compound, symmetry, measured, method, volume [Å³ per atom]
Hg2ZnCd3S2Se4, P1, -, SG4, 26.2
Mg3BN3, P4/mmm, Mg3BN3 (P63/mmc): volume 12.46 Å³/atom (diffraction), PBEsol, 10.6
La2Y3SbO8I2, I4mm, -, SevenNet-l3i5 (machine-learned potential), 19.5
Ta2TiCr3P3, Amm2, -, HSE06, 12.8
Cu₂Mg₄Ni, "R3̄m, No. 166", -, r²SCAN, 16.6
Al₃As₅GaIn₃P₂, "Cm, No. 8", -, LDA, 23.7
HfMo₃, "Immm, No. 71", -, PBEsol, 16.4
Mg4Ti2SiGeN8, Pm, -, revTPSS, 11.9